Simulation summary

Task: estimate the r²SCAN result for PdSc<sub>2</sub>Si (No. 59).
Answer: ΔH<sub>f</sub> -0.87 eV per atom

Q: What does r²SCAN+rVV10 give for InBeF<sub>3</sub> (No. 57)?
A: The mass density is 4.31 g/cm³ and the E<sub>coh</sub> is 4.65 eV per atom.

Task: estimate the r²SCAN result for GaN: the GaN(10−10) surface with 4 Mg added and 3 Ga removed, structure 040ab9.
Answer: relative energy (starting structure = 0) -1.41 eV

Task: estimate the r²SCAN result for the (001) surface of TaON (Pnma).
Answer: VBM depth below vacuum 6.74 eV

Task: estimate the r²SCAN+rVV10 result for vacancy-ordered double perovskite SnK<sub>2</sub>Br<sub>6</sub> (No. 225).
Answer: calculated smallest valence-to-conduction band separation at the same k-point 1.49 eV

Task: estimate the HSE06+D3 result for PdNa<sub>2</sub>Cl<sub>6</sub> (No. 14).
Answer: calculated band-gap energy 2.82 eV

Q: What does VASP (PBEsol) give for SnSe, doped with 10^19.6 cm⁻³ Na, grown at 550 °C with anion share 1 and 10^0 bar of hydrogen?
A: The log₁₀ of the hole density in cm⁻³ is 20.24, the log10 of the compensating charge concentration in cm⁻³ is 14.71, the log₁₀ of the solute saturation concentration in cm⁻³ is 20.70 and the chemical potential excess over saturation is -0.339 eV.

Task: estimate the PBE result for H3CO–Si(O)(O)–Si–NH2 dimers at +0.5% strain.
Answer: E<sub>strain</sub> + E<sub>steric</sub> 0.70 eV per dimer

Task: estimate the PBE result for the F–Si–O–Si(NH)(O)–NH<sub>2</sub> dimer under −1% strain.
Answer: E<sub>strain</sub> + E<sub>steric</sub> 0.83 eV per dimer and electron removal energy 4.05 eV

Q: What does r²SCAN+rVV10 give for SrN2 (I4/mmm)?
A: The volume is 15.2 Å^3/atom.

Q: What does r²SCAN+rVV10 give for SrBr2 (P4/n)?
A: The total magnetic moment per atom is 0.00 μB/atom.

Q: What does r²SCAN+rVV10 give for TlBiSb2O8 (C2)?
A: The ΔH<sub>f</sub> is -1.38 eV per atom.

Task: estimate the r²SCAN+rVV10 result for Th<sub>4</sub>LiSb<sub>2</sub>Te<sub>3</sub> (No. 164).
Answer: total magnetic moment per atom 0.00 μB/atom

Q: What does r²SCAN give for Mg<sub>3</sub>Li<sub>2</sub>F<sub>8</sub> (No. 12)?
A: The mass density is 2.82 g/cm³, the energy relative to competing phases is 20 meV/atom and the E<sub>coh</sub> is 4.79 eV per atom.

Q: What does PBE give for MgBaAs (No. 129)?
A: The calculated band-gap energy is 0.00 eV.

Q: What does a learned potential, on a structure that the potential relaxed and DFT didn't give for MnNi<sub>2</sub>NaO<sub>6</sub> (No. 8)?
A: The volume after relaxation with a machine-learning interatomic potential instead of DFT is 11.27 Å^3/atom, the formation energy from a machine-learning potential on its own relaxed structure without DFT relaxation is -1.361 eV per atom and the machine-learned force field energy above the hull of competing phases (MLFF-optimised geometry, not optimised by DFT) is 61 meV/atom.

Task: estimate the r²SCAN result for CdTe: CdTe with 1 In and 1 P added, and 1 Cd and 2 Te removed, in charge state −2, structure 7f0e36.
Answer: relative energy (starting structure = 0) -0.42 eV

Task: estimate the r²SCAN result for cubic Sn<sub>2</sub>K<sub>2</sub>O<sub>3</sub>.
Answer: volume 20.9 Å^3/atom
Measurements on Sn2K2O3 (R-3m) find a volume of 21.28 Å³/atom (diffraction).

Task: estimate the VASP (PBEsol with hybrid band edges) result for Nb-doped (10^20.6 cm⁻³) MoSe<sub>2</sub> alloyed with 30% MoTe<sub>2</sub> and grown at 800 °C with an anion share of 0.6.
Answer: log₁₀ of the hole density in cm⁻³ 20.60, log₁₀ of the solute saturation concentration in cm⁻³ 20.61 and chemical potential excess over saturation -0.00606 eV

Task: estimate the VASP (HSE06) and PyCCE result for 3C-SiC:NV⁻ (side Sn, back Sn, strain ε = (+1.2%, +0.6%, 0%), ¹³C = 4.9%, ²⁹Si = 2.5%).
Answer: isotropic hyperfine coupling of ¹³C at C1 121 MHz, nuclear spin memories per defect 0.712 and Ramsey dephasing time 1.18 µs

Q: What does r²SCAN give for Ca3Y2Pd5 (P4/mmm)?
A: The total magnetic moment per atom is 0.00 μB/atom.

Task: estimate the r²SCAN result for Ni<sub>2</sub>ZrEr<sub>2</sub> (No. 148).
Answer: mass density 8.93 g/cm³, energy relative to competing phases 45 meV/atom and DOS(E<sub>F</sub>) 1.05 per eV per atom

Task: estimate the r²SCAN (on a learned potential's structures, which DFT didn't relax again where its forces were small, with any size correction from that potential's own relaxations) result for Zn<sub>3</sub>TeO<sub>6</sub> (No. 148) (ion: Zn, by: vacancy, directions: 3).
Answer: 3D Zn vacancy migration barrier 0.87 eV

Q: What does HSE (33% exact exchange) defect energies in mass action give for Li-doped (10^15.8 cm⁻³) MgTe alloyed with 45% ZnTe and grown at 700 °C with an anion share of 1?
A: The log₁₀ of the hole density in cm⁻³ is 15.76 and the log10 of the compensating charge concentration in cm⁻³ is 13.27.